Computed values

With PBEsol+D3, we obtain for a 2D sheet of Sb2Se3 (-1% biaxial strain in its plane) an EA of 4.3 eV.
Calculations on trechmannite (AgAsS2) (+1% biaxial strain in the (0001) plane) with GGA-PBEsol yield a strain component in the direction normal to (0001) of -1.772 %.
Calculations on GeIn2O7Si (Cm) (-1.6% uniaxial strain along [001]) with GGA-PBEsol yield a unit cell dimension a of 6.629 angstrom, a unit-cell edge length b of 8.829 angstrom, a c-axis length of 4.771 angstrom, a ρ_calc of 5.378 g/cm^3, an average nearest-neighbour interatomic distance of 1.762 angstrom and a min. O–1NN distance of 1.612 angstrom.
Calculations on S3Sb2 (Pnma) (-1.5% uniaxial strain along [010]) with PBE+D3(BJ) yield a total energy per atom referenced to zero strain of 1.376 meV atom⁻¹ and a uniaxial normal stress (compression negative) of -1.258 GPa.
With PW91, we obtain for fcc Pt a DOS near E_F (about ±0.2 eV) of 1.915 states/eV per atom and an average Fermi velocity of 4.012 10⁵ m/s.
With GGA-PBE, we obtain for NbO4Sc (Cmmm) a formation enthalpy of -3.1 eV/atom.
With GGA-PBEsol, we obtain for C5Ge5SiSn (Pm) (+0.5% uniaxial strain along [010]) a DOS near E_F (about ±0.4 eV) of 0.137 states/eV per atom, a total energy per atom referenced to zero strain of 0.238 meV atom⁻¹ and a uniaxial normal stress (compression negative) of 1.241 GPa.
With GGA-PBE, we obtain for Al2RhRu (P4/mmm) (+1% uniaxial strain along [110]) a mean strain normal to the load axis of -0.247 %.
Calculations on HfZrNb2Si4 (Pmmm) with PET-MAD-S 1.6 (machine-learned potential) (remark: without LO-TO splitting) yield a highest-frequency Γ mode without LO–TO splitting of 360 cm-1.
Calculations on AgLaO6Ti2 (P4/mmm) (+3.6% biaxial strain in the (001) plane) with GGA-PBEsol yield a total energy per atom referenced to zero strain of 27.97 meV atom⁻¹ and an average in-plane stress (σ_xx + σ_yy)/2 (tensile > 0) of 10.54 GPa.
In the lab, AuBiLi2 (F-43m) at ambient pressure shows a = 6.65 Å (diffraction). Calculations on AuBiLi2 (F-43m) (at 2.5 GPa) with GGA-PBEsol yield a unit cell dimension a of 6.599 angstrom, a ρ_calc of 9.702 g/cm^3, an average nearest-neighbour interatomic distance of 2.858 angstrom, a min. Bi–1NN distance of 2.858 angstrom, a longest Bi bond length in the first coordination shell of 2.858 angstrom and a relative volume change of -3.979 %.
Calculations on ordered HgS0.5Se0.5 (P-4m2) (+1% uniaxial strain along [001], other dimensions held) with PET-MAD-S 1.6 (machine-learned potential) yield a lowest zone-center optical phonon frequency (negative if imaginary) of 24.55 cm-1.
Calculations on MoS4Zr (P-6m2) (-1.6% uniaxial strain along [0001]) with PW91 (remark: doubtful) yield a DOS near E_F (about ±0.2 eV) of 0.182 states/eV per atom.
Calculations on matlockite (ClFPb) (at 4 GPa) with GGA-PBEsol yield an electron band mass of 0.39 m_0.
Calculations on Mg2GeO2Se2 (Cm) (-4.5% uniaxial strain along [010], other dimensions held) with GGA-PBEsol (remark: doubtful) yield a directionally averaged hole effective mass (harmonic mean) of 1.287 m_0.
Calculations on GeO6SiZr (P2) with MACE-MPA-0 (machine-learned potential) yield a lowest zone-center optical phonon frequency (negative if imaginary) of -85.33 cm-1.
As measured, unstrained AlC2Ti3 (MAX phase, P63/mmc) has a band gap of 0 eV (a metal, no gap). With GGA-PBEsol, we obtain for AlC2Ti3 (P63/mmc) (-1.5% biaxial strain in the (0001) plane) a calculated energy band gap of 0.0 eV.
With PET-MAD-S 1.6 (machine-learned potential), we obtain for ZrTi2PdSi4 (Pm) (+3% uniaxial strain along [010], other dimensions held) a total energy per atom referenced to zero strain of 8.604 meV atom⁻¹ and a uniaxial normal stress (compression negative) of 5.642 GPa.
In experiments on GeMgO3 (C2/c), the volume is 10.88 Å³/atom (293 K, diffraction). With PET-OMat-S+D3(BJ) (machine-learned potential), we obtain for GeMgO3 (P4mm) a volume of 12 A^3/atom.
With GGA-PBEsol, we obtain for Ge3HfO8 (Immm) a calculated energy band gap of 1.6 eV.
With MACE-MPA-0 (machine-learned potential), we obtain for LaNbO4 (Pmn21) a formation enthalpy of -3.0 eV/atom.
Calculations on ordered In0.75Al0.25N (P3m1) with LDA yield a calculated smallest valence-to-conduction band gap at the same k-point of 0.261 eV.
Calculations on InN4Sc2Y (Pmm2) with GW (G₀W₀@PBE) yield a calculated energy band gap of 1.4 eV.
Calculations on AuBi2Mg4Sb3 (Pm) (+2.4% uniaxial strain along [100], other dimensions held) with LDA yield a DOS near E_F (about ±0.2 eV) of 0.097 states/eV per atom.
Calculations on N8Nb3Ta3V2 (P3m1) (-2% uniaxial strain along [11-20]) with r²SCAN yield a volume of 10 A^3/atom.
With PBE+U, we obtain for CrF6LiPt (P-31c) a unit cell dimension a of 5.208 angstrom and a c-axis length of 9.431 angstrom.
With GGA-PBE, we obtain for Fe2MnNi3 (Pmma) (+0.75% uniaxial strain along [001]) a total magnetic moment per atom of 1.6 Bohr magnetons per atom.
In the lab, unstrained BMo (α, I41/amd) shows a band gap of 0 eV (metallic, no gap). With GGA-PBEsol, we obtain for BMo (I41/amd) (+3% uniaxial strain along [100]) a calculated energy band gap of 0.0 eV.
Calculations on As4Ca4GaLi (Cm) (+2.4% uniaxial strain along [001], other dimensions held) with GGA-PBE yield a lowest zone-center optical phonon frequency (negative if imaginary) of 76.72 cm-1.
Experiment gives HgTe (F-43m) at ambient pressure a volume of 33.50 Å³/atom (diffraction). With GGA-PBE, we obtain for HgTe (F-43m) (at 2 GPa) a volume of 35 A^3/atom.
Calculations on a 2D sheet of Nb3Se4 (on the lattice of Bi3Se4) with WC yield a DOS near E_F (about ±0.2 eV) of 0.884 states/eV per atom.
As measured, RuSe2 (Pa-3) has a volume of 17.42 Å³/atom (diffraction). Calculations on RuSe2 (P63/mmc) with LDA yield a volume of 19 A^3/atom.